DFT results

Ti2V4MoWSi4 (space group Cm, No. 8) by GGA-PBEsol → DOS near EF (about ±0.4 eV) 0.723 states/eV per atom
C6H8O4 (space group P1, No. 1) by DD-r2SCANH → theoretical smallest direct gap 7.345 eV
Na2InBiBr6 (space group R3) by LDA → V/N 30.2 Å³/atom
C12H8N2O4 (space group P-1, No. 2) by rVV10 → ΔEf -0.39 eV per atom
SnGeSeTe (space group Pmmm, No. 47), under 4 GPa by GGA-PBEsol → V/N 24.7 Å³/atom
C2N2Te2 (space group P212121, No. 19) by RS-DDH → theoretical band-gap energy 3.92 eV
MgAg2Cd (space group P4/mmm, No. 123) by GGA-PBEsol → V/N 17.9 Å³/atom [observed: MgAg2Cd (Fm-3m): volume = 18.29 Å³/atom (diffraction)]
Pb2HgSnTe4 (space group P2/m, No. 10) by r²SCAN → V/N 32.5 Å³/atom
VRuCoAl (space group P4mm, No. 99), constrained to the VRuCoGa lattice by r²SCAN → c12 137.7 GPa, c13 133.3 GPa, c33 339.3 GPa, c44 117.5 GPa, maximum atom-resolved spin moment 1.097 Bohr magnetons, VRH Poisson's ratio 0.259
Nb5Te4 (space group I4/m, No. 87), +3% [001] uniaxial strain by r²SCAN → axial stress under uniaxial loading (tensile positive) 0.259 GPa
Fe4CoRh (space group F-43m, No. 216) by HSE06 (remark: without LO-TO splitting) → top zone-centre optical mode 463 cm^-1
VRuNiPt (space group Pmmm) by r²SCAN → ΔEf -0.33 eV per atom
UCuAs2 (space group P4/nmm, No. 129) by HSE06 → theoretical band-gap energy 0.00 eV
MgZnPb (space group P63/mmc, No. 194) by GGA-PBEsol → lowest q = 0 optical phonon frequency ν_opt (minus sign if imaginary) 21.48 cm^-1
Ca2B2SiO7 (space group P-421m) by HSE06 → theoretical smallest direct gap 7.841 eV
Sn4Ge10SiC (space group P1), -0.75% biaxial strain in the (001) plane by r²SCAN → V/N 23.5 Å³/atom
theta-Al2Cu (space group I4/mcm) by r²SCAN → ΔEf -0.16 eV per atom [observed: formation enthalpy = -9.75 kcal/mol (298 K)]
V6Cr5In (space group Immm, No. 71) by GGA-PBEsol → ΔEf 0.03 eV per atom
Ga (space group R-3m, No. 166) by MACE-MPA-0 (machine-learned potential) → V/N 23.2 Å³/atom [observed: Ga (Cmcm): volume = 18.63 Å³/atom (220 K, diffraction)]
MgZrIn (space group P4/nmm, No. 129) by rSCAN → theoretical band-gap energy 0.00 eV
Ag2InAsSe4 (space group I-4, No. 82) by HSE06 → density 5.303 g cm⁻³, mean nearest-neighbour distance 2.616 Å, a-axis length 6.161 Å, c 11.90 Å, average Se-site bond length (4 nearest neighbors) 2.638 Å
MgPb3TeS2Se (space group P1, No. 1), under 1.5 GPa by GGA-PBEsol (remark: doubtful: the gap is so narrow that the bands may be inverted) → hole conductivity effective mass (directional harmonic mean) 0.217 mₑ
Fe2Pd3 (space group Cmcm, No. 63), +−+− spin arrangement by GGA-PBEsol → magnetization M 0.00 Bohr magnetons per atom
LaOs2Ga2C (space group P4/mmm, No. 123) by OFR2 → V/N 16.0 Å³/atom